Simulation summary

GaAlBSb3 [C2221, orthorhombic] | PBE | E_f 0.1 eV per atom
2H-silicon carbide [P63mc, hexagonal], -1.5% axial strain in the [11-20] direction | PET-OMat-S (machine-learned potential) | volume per atom 10 Å³/atom; vs lab value: unstrained SiC (P63mc): volume 10.34 Å³/atom (diffraction)
PtPdSi [F-43m], -3% uniaxial strain along [001] | rev-vdW-DF2 | frequency of the lowest Γ-point optical mode (negative values denote imaginary frequencies) 165.7 cm^-1
As2Te2Se [R3m, rhombohedral] | PBE+D3(BJ) | theoretical density 6.382 g cm⁻³ | average distance from each atom to its closest neighbor 2.782 Å | cell length a 3.970 Å | c 27.67 Å | Se-site bond length averaged over the 3 nearest neighbours 2.692 Å
CdZn2O3 [Cm, monoclinic], -1.5% axial strain in the [100] direction | PBEsol | theoretical E_g (direct) 0.174 eV
SnSeTe, isolated sheet | PBEsol | E_f -0.2 eV per atom
InGa3Al2As6 [P3m1, trigonal] | MACE-MPA-0 (machine-learned potential) | volume per atom 25 Å³/atom
FeNiB [Amm2, orthorhombic], +1.5% axial strain in the [001] direction | MACE-MPA-0 (machine-learned potential) | elastic strain energy 2.127 meV/atom | axial stress under uniaxial loading (tensile positive) 4.977 GPa
Li2PdO2 [Immm] | PET-OMat-S (machine-learned potential) | volume per atom 11 Å³/atom; vs lab value: volume 10.41 Å³/atom (diffraction)
TiSiC2 [P63mc, hexagonal], +0.8% axial strain in the [0001] direction | PBEsol | volume per atom 12 Å³/atom
NbOS [Cmmm, orthorhombic] | PBEsol | E_f -1.7 eV per atom
HfZrPtP [P21/m, monoclinic] | PW91 | volume per atom 18 Å³/atom
SbPbPO6 [P312, trigonal], keeping the SbPbAsO6 lattice | PBE | m_e* 0.37 m0
CeNiSn [P63/mmc, hexagonal] | LDA (remark: doubtful: the gap is so narrow that the bands may be crossed or inverted) | theoretical band gap 0.1 eV
SiZrCrN3 [P3m1, trigonal] | PBE | volume per atom 10 Å³/atom
Ni2CuIn3 [Cmmm, orthorhombic], keeping the Ni2AuIn3 lattice | r²SCAN | average distance from each atom to its closest neighbor 2.676 Å | Cu-site bond length averaged over the 10 nearest neighbours 2.728 Å